Simulation summary

crystal & symmetry & system & method & theoretical band gap [eV] & measured \\
\hline
4H-SnS2 & P63mc & +4.5% biaxial strain in the (0001) plane & evGW0@r2SCAN & 1.87 & unstrained SnS2 (4-layer polytype, P63mc): band gap = 2.22 eV (optical absorption) \\
Sc3HfZr2Ni6 & C2/m & - & SCAN+rVV10 & 0.00 & - \\
In3Ga5P2As6 & R3m & ε_biax = +1.6% in the (0001) plane, all other strains zero & GW (G0W0 from r2SCAN) & 0.66 & - \\
Ba2CaTaO6 & C2/m & - & HSE06 & 0.00 & - \\
Zn2PN3 & Cmc21 & +2% biaxial strain in the (010) plane & PBEsol & 2.43 & unstrained Zn2PN3 (Cmc21): band gap = 3.8 eV (powder, 295 K, diffuse reflectance) \\
CsRbLi2Hg2Se4 & Cmm2 & - & HSE06 & 2.84 & - \\
BaCO3 & R3m & ε_biax = +0.5% in the (0001) plane & HSEsol & 6.36 & - \\
La3ZnN & P4/mmm & - & HSE03 & 0.00 & - \\
SrCaO2 & P4/mmm & on the lattice of CaCdO2 & GW (G0W0 from r2SCAN) & 5.23 & - \\
L21 MnCo2Al & - & ε_biax = +0.8% in the (001) plane & HSE06 & 0.00 & - \\
HfIrRhNi & Pmmm & - & r²SCAN & 0.00 & - \\
SrAuGe3 & I4mm & on the lattice of SrAuSn3 & HISS+SOC & 0.00 & - \\
SrCaW2O8 & I-4 & - & B3LYP & 6.14 & - \\
Mg2Pd3Zn & P4/mmm & - & PBEsol & 0.00 & - \\
Si3Ge3N8 & R-3m & - & HISS+SOC & 4.85 & - \\
SnO2 & Ima2 & - & CAM-B3LYP & 7.19 & SnO2 (tetragonal): band gap = 3.6 eV (bulk value) \\
TiAg2In & P2/m & - & HSE06 & 0.00 & - \\
GaAl3P3Sb & Amm2 & - & SOGGA & 0.21 & - \\
Cd2HgSe3 & Cc & ε_biax = +0.75% in the (001) plane & PBEsol & 0.00 & - \\
MgZnSSe & P63mc & - & HSE06 & 3.11 & - \\
Y3Au2Si & P4/mmm & lattice parameters set to Y3Au2Ga values & HSE03 & 0.00 & - \\
SiC & P42/mnm & - & evGW@r2SCAN & 3.25 & SiC (6H, P63mc): band gap = 3.02 eV (298 K) \\
Ca2La4Sn2ON & I4/mmm & - & HSE06 & 0.00 & - \\
GeSn2C3 & P3m1 & - & B3PW91 & 2.44 & - \\